| crystal | symmetry | case | measured | theory | remark | result |
|---|---|---|---|---|---|---|
| La5Nb2O12 | C2/m | - | - | DFT (r2SCAN) | - | compression modulus 141 GPa |
| Ti2Nb4N3Cl6 | C2/m | - | - | r²SCAN+D4 | - | ρ_calc 4.82 g/cm3; energy relative to competing phases 76 meV/atom; DOS at EF 0.34 per eV per atom |
| Mo8NiP3 | P1 | - | - | DFT (r2SCAN) | - | magnetic moment 0.0 μB per atom |
| arsenic(III) selenide | P21/m | - | As2Se3 (amorphous): optical gap = 1.73 eV (optical absorption and reflectivity) | r²SCAN+rVV10 | - | computed band gap 0.7 eV |
| Ca2Cd5Cl2H2Hg5O12 | P21/m | - | - | HSE06+D3 | - | computed band gap 2.9 eV |
| Mg2O4Pb | Imma | - | - | DFT (r2SCAN) | - | compression modulus 131 GPa |
| U3Ni3As4 | I-43d | - | - | DFT (r2SCAN) | - | magnetic moment 0.6 μB per atom |
| BaLu2O4 | Cmcm | - | - | DFT (r2SCAN) | - | E_form -3.5 eV atom⁻¹ |
| BePd39Sc7SiSn8 | Imm2 | (110)-oriented surface | - | DFT (r2SCAN) | - | γ_surf 1.4 J/m² |
| Nd2O4Pd | Cmce | - | - | DFT (r2SCAN) | - | E_form -2.8 eV atom⁻¹ |
| Zr3O3N2 | P-1 | (1-10) surface | - | DFT (r2SCAN) | - | γ_surf 1.0 J/m² |
| C12Sn2Ta13 | P-3m1 | - | - | DFT (r2SCAN) | - | E_form -0.6 eV atom⁻¹ |
| ZrGeSi | Cmcm | - | - | DFT (PBEsol) | - | computed band gap 0.0 eV |
| LaLu(BO3)2 | R-3 | - | - | DFT (r2SCAN) | - | shear modulus μ 48 GPa; modulus of elasticity in tension 129 GPa |
| Cs2NaBiCl6 | Fm-3m | - | optical gap = 3.1 eV (powder, diffuse reflectance) | DD-RSH-CAM with spin-orbit coupling | - | computed band gap 5.3 eV |
| C2NbV3 | Imma | (010)-oriented surface | - | DFT (r2SCAN) | - | work function φ 3.5 eV |
| PbLaS | P4/nmm | - | - | r²SCAN+rVV10 | - | E_form -1.6 eV atom⁻¹ |
| K3SiPo3 | C2/c | - | - | r²SCAN+rVV10 | - | shear modulus μ 9 GPa; modulus of elasticity in tension 23 GPa |
| Na4P2Se6 | P-1 | - | - | r²SCAN+rVV10 | - | ρ_calc 3.45 g/cm3; atomization energy per atom 3.16 eV atom⁻¹ |
| zinc orthoarsenite | Pbam | - | volume = 15.58 Å³/atom (diffraction) | DFT (r2SCAN) | - | atomic volume 16 Å³ per atom |
| β-gallia | - | - | smallest direct gap = 4.9 eV (β, ARPES), band gap = 5.0 eV (β), density = 5.88 g/cm³ (β, X-ray density) | hybrid DFT (HSE06) | - | computed minimum direct band gap 4.17 eV; computed Eg (with SOC) 4.17 eV; ρ_calc 5.91 g/cm3; energy relative to competing phases -267 meV/atom |
| Al3Co3La | P4/nmm | compare: mixture | - | PBEsol against the same mixture relaxed again | - | PBEsol energy relative to the mixture of competing phases 40 meV/atom |
| Dy2O4 | C2/m | - | - | DFT (r2SCAN) | - | self-trapping energy EST of a hole 0.81 eV; hole polaron level above the VBM 2.11 eV |
| N9O3Zr8 | R-3 | - | - | DFT (r2SCAN) | - | ρ_calc 5.74 g/cm3; energy relative to competing phases 75 meV/atom; atomization energy per atom 7.01 eV atom⁻¹; DOS at EF 0.36 per eV per atom |
| Eu3Pt2 | R-3 | - | - | DFT (r2SCAN) | - | magnetic moment 4.3 μB per atom |
| BN | P63/mmc | - | formation enthalpy = -59.97 kcal/mol (hexagonal, 298 K, fluorine combustion calorimetry) | DFT (r2SCAN) | - | E_form -1.4 eV atom⁻¹ |
| GdCu8Cd3GaGe3Te4Se12 | Cm | - | - | r²SCANh | - | magnetic moment 0.2 μB per atom |
| BiReO4 | C2/c | neutral O vacancy | - | DFT (r2SCAN) | - | ΔM_tot per vacancy 0.09 μB |
| Cu3Ir8Li4Sb4Sc3Sn6Zr7 | Pm | (100)-oriented surface | - | DFT (r2SCAN) | may be polar | γ_surf 1.8 J/m² |
| RbNa2VO4 | I-42m | - | - | DFT (r2SCAN) | - | shear modulus μ 21.8 GPa; modulus of elasticity in tension 56.7 GPa |
| BiPd2Te3 | Cm | (111)-oriented surface, sites: 1 | - | RPA, on RPBE's structures | relaxed again to an a axis 7% longer than its try's | O adsorption energy (RPA) 1.64 eV |
| Ir3Mo3Si | P63/m | - | - | r²SCAN+rVV10 | - | ρ_calc 14.70 g/cm3; energy relative to competing phases 204 meV/atom; atomization energy per atom 6.75 eV atom⁻¹; DOS at EF 0.48 per eV per atom |